Formula & Symmetry & System & Method & Remark & Result & lab value \\
\hline
WTaS4 & - & 2D form, biaxial strain ε_∥ = -1.5% & PET-OMAD-S (machine-learned potential) & - & E_strain 6.430 meV atom⁻¹; average in-plane stress σ_2D (+ tensile, − compressive) -2.346 N/m & - \\
Ni3Pt3FePd & P-4m2 & - & MACE-MPA-0 (machine-learned potential) & - & average volume per atom 13.6 A^3/atom & - \\
TiCrCN & Cm & - & DFT-PBEsol & - & average volume per atom 9.0 A^3/atom & - \\
Mn2IrBa3O9 & R3m & -4.5% (0001) biaxial strain & DFT-PBEsol & doubtful & DOS within ~0.4 eV of E_F 0.305 states/eV per atom; spin polarization near the Fermi level -37.16 % & - \\
FeRuBi2O6 & R3 & under biaxial strain of +2% in the (0001) plane, other dimensions fixed & DFT-PBEsol & - & net magnetization 0.38 μB per atom & - \\
Pt3TeS2Se3 & - & sheet, -2% biaxial strain in its plane & rSCAN & - & ionization potential 5.81 eV & - \\
GeBiSbS4 & I-4m2 & - & SevenNet-0 (machine-learned potential) & - & heat of formation -0.17 eV atom⁻¹ & - \\
Mg3Mn4O7 & Immm & -1.2% biaxial strain in the (100) plane & PET-OMat-S (machine-learned potential) & - & E_strain 2.822 meV atom⁻¹; mean in-plane normal stress in the tension-positive convention -3.506 GPa & - \\
AlGa2InSb4 & Pm & - & DFT (LDA) & - & heat of formation -0.14 eV atom⁻¹ & - \\
Ge2Si3 & Cm & at a pressure of 3 GPa & DFT-PBE & - & m_h* (harmonic average over directions) 0.169 m₀ & - \\
potassium germanium triiodide & Pm-3m & - & LAK & - & computed bandgap energy 0.38 eV & - \\
SbTaP2I2 & P-6m2 & - & rev-vdW-DF2 & - & DOS within ~0.2 eV of E_F 0.463 states/eV per atom & - \\
GaCrP & P-62m & - & DFT-PBE & - & DOS within ~0.2 eV of E_F 0.710 states/eV per atom; spin polarization near the Fermi level -1.50 %; maximum atom-resolved spin moment 0.810 Bohr magnetons & - \\
carbon & Fd-3m & - & rev-vdW-DF2 & - & G_H 517.2 GPa; isotropic Young's modulus in the Voigt–Reuss–Hill (VRH) scheme 1113 GPa; relative energy E_rel vs. the R-3m (form 1) polymorph 35.73 meV atom⁻¹; ν_VRH 0.076; Vickers hardness (empirical model) 78.10 GPa & shear modulus 534 GPa, Young's modulus 1100 GPa (diamond), Poisson's ratio 0.07 (diamond, 298 K), Knoop hardness 7000 kgf/mm² (diamond, natural) \\
disilver sulfide & Cmcm & initially P21/c & MACE-MPA-0+D3(BJ) (machine-learned potential) & doubtful: it relaxed to a cell whose proportions differ from the given one's by over 8% & average volume per atom 19.1 A^3/atom & Ag2S (P21/c): volume 18.90 Å³/atom (diffraction) \\
Ge2Si & P3m1 & -1.5% uniaxial strain parallel to [11-20] & HSE06@PBE & - & computed direct band gap 1.131 eV & - \\
MnBaSb2 & I4/mmm & at a pressure of 3 GPa & WC & - & computed bandgap energy 0.00 eV & - \\
Sn2LaRbO6 & I-42m & - & DFT (LDA) & - & CBM effective mass 0.33 m₀ & - \\
Sr2Ca2As2O & Cmm2 & -1% biaxial strain in the (100) plane & PBE0@PBE & - & computed bandgap energy 2.64 eV & - \\
lanthanum yttriate & P3m1 & - & SCAN & doubtful: it includes the strain energy of another functional's geometry & heat of formation -3.83 eV atom⁻¹ & - \\
Sn4GeSi3 & Pmm2 & +1.2% (010) biaxial strain & DFT-PBEsol & - & E_strain 2.816 meV atom⁻¹; mean in-plane normal stress in the tension-positive convention 1.363 GPa & - \\
Al3SbAs2 & P3m1 & - & RPBE & - & m_h* (harmonic average over directions) 0.235 m₀ & - \\
Si2GeO6 & C222 & +1.2% (100) biaxial strain & DFT-PBEsol & - & computed bandgap energy 4.28 eV & - \\
Ni3CoSi8 & Cmmm & +0.5% (001) biaxial strain & DFT-PBEsol & - & average volume per atom 12.9 A^3/atom & - \\
rock-salt TlBr & Fm-3m & - & PET-OMat-S (machine-learned potential) & - & longitudinal sound velocity v_l (polycrystalline) 1.990 km s⁻¹; transverse sound velocity v_t of the polycrystalline aggregate 1.021 km s⁻¹; Debye characteristic temperature from elastic data 100.6 K & TlBr (CsCl type, Pm-3m): transverse speed of sound 1.096 km/s (single crystal, 298 K, Hill average of single-crystal constants, ultrasonic pulse); TlBr (Pm-3m): longitudinal speed of sound 2.13 km/s (298 K); TlBr (cubic, Pm-3m): Debye temperature 116 K (single crystal) \\
ReCsS4 & I41/amd & - & DFT-PBE & doubtful & average high-frequency dielectric constant 4.379; directionally averaged long-wavelength refractive index 2.093 & - \\
Si5C4Ge & P3m1 & at a pressure of 4 GPa & DFT-PBEsol & - & ΔV/V_0 -3.706 % & - \\
Al2PAs & R3m & under biaxial strain of +2.25% in the (11-20) plane, other dimensions fixed & DFT-PBEsol & - & lowest Γ-point phonon frequency excluding acoustic modes (imaginary reported as negative) 90.64 1/cm & - \\
CuNa2O2 & Immm & - & TPSS & - & net magnetization 0.20 μB per atom & - \\
Al3P2As & Imm2 & - & HSE06@PBE & - & computed bandgap energy 2.13 eV & - \\
InGaPAs & P3m1 & +1.2% biaxial strain in the (0001) plane & DFT-PBEsol & - & average volume per atom 24.5 A^3/atom & - \\
sodium bismuth disulfide & R-3m & - & PET-OMat-S (machine-learned potential) & - & average volume per atom 24.4 A^3/atom & - \\